Benchmark for Bi3(Se2O5)(SeO3)3F (P21)

Volume: calculated: r2SCAN meta-GGA 16.33 Å³/atom | lab: 15.92 Å³/atom (296 K, diffraction)